DFT results

PBEsol gives Pb₂Gd₂La₄C (I4/mmm) a calculated band gap of 0.00 eV. r2SCAN gives TaTiB₄ (R3̄m) a calculated band gap of 0.00 eV. r²SCAN+U predicts that CoBiRa₂O₆ (Cm) has a calculated band gap of 0.00 eV. HSE06 gives CuB₉N₉I (P3) a calculated band gap of 3.14 eV. r²SCAN+rVV10 predicts that Bi₂Mn (I4/mcm) has a calculated band gap of 0.00 eV. G0W0 with spin-orbit coupling gives W₆TlBr₉Cl₄ (Imm2) a calculated band gap of 3.07 eV. r²SCANh gives ordered Na₀.₂₅Li₀.₇₅Cl (I4̄2m) a calculated band gap of 6.94 eV. HSE06 predicts that ZnNdRbO₃ (C2/m) (remark: 4f levels left out) has a calculated band gap of 4.11 eV. HSE06 gives ZnGaO(PO4) (C2/m) a calculated band gap of 5.25 eV. Experimentally, BaCu2Se2 (Pnma) has a band gap of 1.63 eV (diffuse reflectance). HSE06 gives BaCu2Se2 (I4/mmm) a calculated band gap of 1.21 eV. HSE06 predicts that BaCa(CO3)2 (R-3) has a calculated band gap of 6.69 eV. HSE06 predicts that InGeTe₃ (R3̄) has a calculated band gap of 1.14 eV. r²SCAN+rVV10 gives Fe₄I₂Cl₁₃ (P1̄) a calculated band gap of 0.00 eV. HSE06 gives ReLaO₂N₂ (C2/c) a calculated band gap of 2.84 eV. HSE06 gives Mg2AlCr3O8 (R-3m) a calculated band gap of 4.95 eV. HSE06 gives Zr₂CeGeO₈ (I4̄2m) a calculated band gap of 3.49 eV. HSE06 predicts that Co₂Ba₂O₅ (I4/mmm) has a calculated band gap of 0.00 eV. r²SCANh gives KRuO2F (I41/a) a calculated band gap of 1.21 eV. r2SCAN predicts that YLa₂Cl₉ (P6₃) has a calculated band gap of 4.91 eV. GW (G0W0@r²SCAN) gives zinc sulfate (ZnSO₄) (I4̄) a calculated band gap of 8.45 eV. r2SCAN gives Zn₂KI₅ (C2) a calculated band gap of 3.54 eV. r2SCAN predicts that RbScS₂O₈ (C2/m) has a calculated band gap of 5.03 eV. PBE gives CaCdPb (P63mc) a calculated band gap of 0.00 eV. r²SCAN+rVV10 predicts that Ba₃Zr₂O₉ (Cmce) has a calculated band gap of 3.21 eV. HSE06 predicts that orthorhombic NiLi₂O₂ has a calculated band gap of 3.80 eV. Experimentally, Mg3BaSiN4 (P-1) has a band gap of 4.0 eV (approximate). HSE06 gives Mg₃BaSiN₄ (P1̄) a calculated band gap of 3.16 eV. HSE06 gives InLu₃S₆ (Fdd2) a calculated band gap of 2.41 eV. GW (G0W0@r²SCAN) gives GeSi2O6 (P32) a calculated band gap of 8.33 eV. r2SCAN gives BeCN₂ (Cmc2₁) a calculated band gap of 4.32 eV. HSE06 predicts that Ca₂K₄As₂Te (I4/mmm) has a calculated band gap of 2.04 eV. As measured, CuCs2SbCl6 (double perovskite, Fm-3m) has an optical gap of 1.5 eV (film, 298 K, direct, UV-Vis Tauc plot). HSE06 gives cubic CuCs₂SbCl₆ a calculated band gap of 1.85 eV. HSE06 predicts that ScAgSe₂ (P2₁2₁2₁) has a calculated band gap of 1.67 eV.